Compound, Symmetry, System, Method, Remark, Magnetic moment per atom [Bohr magnetons per atom], lab value
TaAgNiCu, I-4m2, on the lattice of TaRhNiCu, HSE06, -, 0.24, -
MnCo₄Tl₂In, "Pmmm, No. 47", -, r²SCAN, -, 1.21, -
CoNi₇, "Fm-3m, No. 225", -, LDA, -, 0.70, -
NbMoSeTe₃, "P3m1, No. 156", (0001)-plane biaxial strain: +1.5%, rMGGAC, "doubtful: the run may have ended in a false, metastable or unconverged electronic or spin state", 0.00, -
dicobalt silicide, "Fm-3m, No. 225", -, LDA, doubtful, 0.00, -
NdTeSe2O, P4/nmm, -, r²SCAN, -, 0.61, -
Cu₂MnI₄, "I-42m, No. 121", -, r²SCAN, -, 0.00, -
TaFeIr₂, "I-4m2, No. 119", -, HSE12s, not the ground state, 0.94, -
L10 iron platinum, -, -, HSE06, -, 1.88, net moment 1.7 μB/atom
AgCuAsO4, I-4, +4.5% shear strain between [100] and [001], LDA+U, -, 0.14, -
AgCoIn₂Bi₂, "F222, No. 22", -, HSE06, doubtful: it relaxed to a cell whose proportions differ from the given one's by over 8%, 0.32, -
FeNi₄, "Immm, No. 71", (100)-plane biaxial strain: -1.5%, HSE06, -, 1.31, "unstrained Fe0.2Ni0.8 (alloy, Fm-3m): saturation moment per atom 1.06 μB (magnetization below 5 K)"
KRbCrH5, Pmmm, -, HISS, not the ground state, 0.38, -
Pt₂CoIn, "P4/mmm, No. 123", -, HSE06, -, 0.53, -
TiNbF6, Fm-3m, -, mTASK, -, 0.38, -
cobalt monoboride, "P-6m2, No. 187", lattice parameters set to RuB values, optB88-vdW, -, 0.16, -
Fe₂BC, "Amm2, No. 38", -, HSE06, -, 1.60, -
Zr2FePd, P4/mmm, -, r²SCAN, -, 0.23, -
Fe₂Ga₂S₅, "P-3m1, No. 164", +2.4% strain applied along the [11-20] axis, r²SCAN+rVV10, not the ground state, 0.89, -
CaRhPtO6, P312, -, PBEsol+SOC, -, 0.28, -
WNi, "P4/mmm, No. 123", lattice parameters set to WIr values, GGA-PBEsol, -, 0.00, -
stannite Cu2MnSnSe4, I-42m, -, r²SCAN, -, 0.62, -
manganese metasilicate, "R-3, No. 148", "ε_biax = +1.6% in the (0001) plane, all other strains zero", r²SCAN, -, 0.00, -
Co₄CuAgAl₂, "Cmmm, No. 65", (001)-plane biaxial strain: +1.5%, GGA-PBEsol, -, 0.54, -